| Formula | Symmetry | System | Method | Remark | Result | measured |
|---|---|---|---|---|---|---|
| YAuSi | P-62m | - | PET-OMat-S (machine-learned potential) | - | volume 19.8 Å³/atom | YAuSi (P63mc): volume = 20.03 Å³/atom (diffraction) |
| orthorhombic Ca2Ni2GaC | Immm | (100)-oriented surface, 6.0 Å film | hybrid DFT (HSE06) | doubtful | density of states within about 0.2 eV of the Fermi level 0.392 states/eV per atom | - |
| tetragonal CaY2GaO | P4/mmm | - | SevenNet-0 (machine-learned potential) | - | volume 20.8 Å³/atom | - |
| trigonal La9In3C2 | P-3m1 | neutral In vacancy (VIn) (site 2 of 2), 28-atom cell | HSE12s | - | density of states within about 0.4 eV of the Fermi level 0.731 states/eV per atom | - |
| chalcopyrite CuInSe2 | I-42d | Sb atom occupying a Se lattice site (SbSe), 1 in 16 | DFT (r2SCAN) | - | substitution energy 1.49 eV | - |
| monoclinic FeSeO | P2_1/c | (010)-oriented surface, 10.3 Å film | DFT-PBEsol | - | surface energy 1.55 J/m2 | - |
| RhPoBr | - | neutral Rh vacancy (VRh) in a sheet, 36-atom cell, from the pure elements | DFT (r2SCAN) | - | formation energy 1.60 eV | - |
| Nb3WV2C6 | Pm | neutral C vacancy (site 5 of 6), 24-atom cell | DFT (r2SCAN) | - | density of states within about 0.4 eV of the Fermi level 0.394 states/eV per atom | - |
| orthorhombic ZrTi2N4 | Cmcm | - | hybrid DFT (HSE06) | - | volume 10.2 Å³/atom | - |
| monoclinic Mo2Mn2CrFe | C2/m | - | MS2 | doubtful: it includes the strain energy of another functional's geometry | energy of mixing from Mo2Cr3Fe and Mo2Mn3Fe in the R-3m structure 8.008 meV/atom | - |
| rhombohedral YPt2Al | R-3m | (11-20)-oriented surface, 8.7 Å film | MS-PBEl | - | work function 4.20 eV | - |
| rhombohedral Ag3Cu4 | R3 | neutral Ag vacancy (VAg), 28-atom cell | DFT (r2SCAN) | - | density of states within about 0.4 eV of the Fermi level 0.282 states/eV per atom | - |
| RhPt | P4/nmm | (110) surface, 7.7 Å film | PBEsol+DMFT | - | largest lasting moment of a d shell in the paramagnet 0.281 μB; largest instantaneous moment of a d shell 1.341 μB; mass enhancement of the quasiparticles 1.218 | - |
| orthorhombic Rb3KNa2Li2Te4 | Fmm2 | - | hybrid DFT (HSE06) | - | mean distance from Rb to its 9 nearest neighbours 3.748 Å | - |
| tetragonal HfCo2B2 | I4/mmm | (100)-oriented surface, 3.4 Å film | mBEEF | - | density of states within about 0.2 eV of the Fermi level 1.082 states/eV per atom | - |
| trigonal ordered Hf0.25Zr0.75P | P3m1 | neutral P self-interstitial (P_i), 32-atom cell | hybrid DFT (HSE06) | - | density of states within about 0.4 eV of the Fermi level 0.348 states/eV per atom | - |